Computed values

Formula, Symmetry, experimental value, Functional, Remark, Result
Mn2Sc2S5, R3m, -, r2SCAN+rVV10, -, highest magnetic moment on any atom 4.20 μ_B; magnetisation μ_0M 0.00 T; energy gain of the FM state over the most stable alternative spin configuration -146 meV per magnetic atom
PNO5, "P-1, no. 2", -, r2SCAN+rVV10, the magnetic order is undecided, highest magnetic moment on any atom 0.58 μ_B; magnetisation μ_0M 0.07 T; energy gain of the FM state over the most stable alternative spin configuration 0.0 meV per magnetic atom
Ti2Nb3Fe10Sn5, "Imm2, no. 44", -, DFT-r2SCAN, -, highest magnetic moment on any atom 2.64 μ_B; magnetisation μ_0M 0.00 T; Fermi-level spin polarization magnitude 0.00 %; energy gain of the FM state over the most stable alternative spin configuration -11 meV per magnetic atom
GdInO2, "R-3m, no. 166", -, DFT-r2SCAN, -, highest magnetic moment on any atom 6.85 μ_B; magnetisation μ_0M 0.00 T; energy gain of the FM state over the most stable alternative spin configuration -5 meV per magnetic atom
Ti2NbAl2, "Cmmm, no. 65", -, DFT-r2SCAN, -, highest magnetic moment on any atom 0.70 μ_B; magnetisation μ_0M 0.00 T; Fermi-level spin polarization magnitude 0.00 %; energy gain of the FM state over the most stable alternative spin configuration -5 meV per magnetic atom
NaCaFeO2F2, "P4/nmm, no. 129", -, r2SCAN+U, -, highest magnetic moment on any atom 3.87 μ_B; magnetisation μ_0M 0.00 T; energy gain of the FM state over the most stable alternative spin configuration -246 meV per magnetic atom
Mg5Ni3O8, "I4/mmm, no. 139", -, DFT-r2SCAN, the magnetic order is undecided, highest magnetic moment on any atom 1.65 μ_B; magnetisation μ_0M 0.16 T; energy gain of the FM state over the most stable alternative spin configuration -133 meV per magnetic atom
Sr4C3, "P4/mmm, no. 123", -, DFT-r2SCAN, the magnetic order is undecided, highest magnetic moment on any atom 0.20 μ_B; magnetisation μ_0M 0.07 T; Fermi-level spin polarization magnitude 36 %
Ti4CoC2, "Cmcm, no. 63", -, DFT-r2SCAN, -, highest magnetic moment on any atom 0.62 μ_B; magnetisation μ_0M 0.00 T; Fermi-level spin polarization magnitude 0.00 %; energy gain of the FM state over the most stable alternative spin configuration -4 meV per magnetic atom
CoF3, "Pnma, no. 62", "CoF3 (R-3c): ordered moment = 4.4 μB (for Co, 4.2 K)", r2SCAN+U, -, highest magnetic moment on any atom 3.10 μ_B; magnetisation μ_0M 0.00 T; energy gain of the FM state over the most stable alternative spin configuration -138 meV per magnetic atom
NaRuO3, "R-3, no. 148", -, DFT-HSE06, -, highest magnetic moment on any atom 1.55 μ_B; magnetisation μ_0M 0.00 T; energy gain of the FM state over the most stable alternative spin configuration -135 meV per magnetic atom
CoFe3In3SnO12, "P63mc, no. 186", -, r2SCAN+U, -, highest magnetic moment on any atom 3.81 μ_B; magnetisation μ_0M 0.00 T; energy gain of the FM state over the most stable alternative spin configuration -152 meV per magnetic atom
BaOs2O6, "P4/mmm, no. 123", -, DFT-r2SCAN, -, highest magnetic moment on any atom 0.85 μ_B; magnetisation μ_0M 0.00 T; energy gain of the FM state over the most stable alternative spin configuration -170.9 meV per magnetic atom
Cu2Mo3TeS4, "P6/mmm, no. 191", -, DFT-r2SCAN, the magnetic order is undecided, highest magnetic moment on any atom 1.44 μ_B; magnetisation μ_0M 0.07 T; Fermi-level spin polarization magnitude 16 %; energy gain of the FM state over the most stable alternative spin configuration -37.5 meV per magnetic atom
MnZr3N5, "P63/mmc, no. 194", -, DFT-r2SCAN, -, highest magnetic moment on any atom 2.94 μ_B; magnetisation μ_0M 0.00 T; Fermi-level spin polarization magnitude 0.00 %; energy gain of the FM state over the most stable alternative spin configuration -79 meV per magnetic atom
FeO, "P21/c, no. 14", "FeO (Fm-3m): ordered moment = 4.03 μB (for Fe, for the composition Fe₀.₉₉O, at 8 K, by neutron diffraction, on a powder)", DFT-r2SCAN, -, highest magnetic moment on any atom 3.34 μ_B; magnetisation μ_0M 0.00 T; energy gain of the FM state over the most stable alternative spin configuration -30 meV per magnetic atom
LiZn3Ti2V2N8, "P-4, no. 81", -, DFT-r2SCAN, the magnetic order is undecided, highest magnetic moment on any atom 0.23 μ_B; magnetisation μ_0M 0.05 T; Fermi-level spin polarization magnitude 68 %
Hf4CoC2, Cmcm, -, DFT-r2SCAN, -, highest magnetic moment on any atom 0.66 μ_B; magnetisation μ_0M 0.00 T; Fermi-level spin polarization magnitude 0.00 %; energy gain of the FM state over the most stable alternative spin configuration -7 meV per magnetic atom
ZrMnSn, "P4/nmm, no. 129", -, DFT-r2SCAN, -, highest magnetic moment on any atom 3.84 μ_B; magnetisation μ_0M 0.67 T; Fermi-level spin polarization magnitude 17 %; energy gain of the FM state over the most stable alternative spin configuration 8.6 meV per magnetic atom
CoSbF6, "P-1, no. 2", -, r2SCAN+U+rVV10, the magnetic order is undecided, highest magnetic moment on any atom 2.62 μ_B; magnetisation μ_0M 0.17 T; energy gain of the FM state over the most stable alternative spin configuration -7 meV per magnetic atom
K2VO(SeO4)2, "Cc, no. 9", -, r2SCAN+U+rVV10, the magnetic order is undecided, highest magnetic moment on any atom 0.74 μ_B; magnetisation μ_0M 0.06 T; energy gain of the FM state over the most stable alternative spin configuration 0.0 meV per magnetic atom
Ti3CTe, "I4/mcm, no. 140", -, r2SCAN+rVV10, -, highest magnetic moment on any atom 0.57 μ_B; magnetisation μ_0M 0.00 T; Fermi-level spin polarization magnitude 0.00 %; energy gain of the FM state over the most stable alternative spin configuration -20 meV per magnetic atom
Y3MnO6, "P21/c, no. 14", -, r2SCAN+U, -, highest magnetic moment on any atom 3.22 μ_B; magnetisation μ_0M 0.00 T; energy gain of the FM state over the most stable alternative spin configuration -7 meV per magnetic atom
Pu5AgHg2, "I4/mcm, no. 140", -, DFT-r2SCAN, -, highest magnetic moment on any atom 5.44 μ_B; magnetisation μ_0M 1.65 T; Fermi-level spin polarization magnitude 54 %; energy gain of the FM state over the most stable alternative spin configuration 5 meV per magnetic atom
MnGeSi2N5, "C2/m, no. 12", -, DFT-r2SCAN, -, highest magnetic moment on any atom 3.08 μ_B; magnetisation μ_0M 0.00 T; energy gain of the FM state over the most stable alternative spin configuration -231 meV per magnetic atom
Ag2HfIrO5, "Cmc21, no. 36", -, DFT-r2SCAN, the magnetic order is undecided, highest magnetic moment on any atom 0.66 μ_B; magnetisation μ_0M 0.00 T; Fermi-level spin polarization magnitude 0.00 %; energy gain of the FM state over the most stable alternative spin configuration -3 meV per magnetic atom
Mn4N3, C2/m, -, DFT-r2SCAN, -, highest magnetic moment on any atom 3.38 μ_B; magnetisation μ_0M 0.00 T; Fermi-level spin polarization magnitude 0.00 %; energy gain of the FM state over the most stable alternative spin configuration -249 meV per magnetic atom
Mg7Cd2Fe21O39N, "Cm, no. 8", -, DFT-r2SCAN, -, highest magnetic moment on any atom 3.92 μ_B; magnetisation μ_0M 1.15 T; energy gain of the FM state over the most stable alternative spin configuration -161.8 meV per magnetic atom
FeCoAl3, "I4mm, no. 107", -, DFT-r2SCAN, the magnetic order is undecided, highest magnetic moment on any atom 0.67 μ_B; magnetisation μ_0M 0.00 T; Fermi-level spin polarization magnitude 0.00 %; energy gain of the FM state over the most stable alternative spin configuration -3 meV per magnetic atom
Cu2FeSc2O6, "P2/m, no. 10", -, r2SCAN+U, -, highest magnetic moment on any atom 3.76 μ_B; magnetisation μ_0M 0.00 T; energy gain of the FM state over the most stable alternative spin configuration -79 meV per magnetic atom
Fe11O12, "P-1, no. 2", -, r2SCAN+U, -, highest magnetic moment on any atom 3.88 μ_B; magnetisation μ_0M 0.00 T; energy gain of the FM state over the most stable alternative spin configuration -52 meV per magnetic atom
Sr6CoRuSi, P-1, -, DFT-r2SCAN, -, highest magnetic moment on any atom 1.64 μ_B; magnetisation μ_0M 0.00 T; Fermi-level spin polarization magnitude 0.00 %; energy gain of the FM state over the most stable alternative spin configuration -18 meV per magnetic atom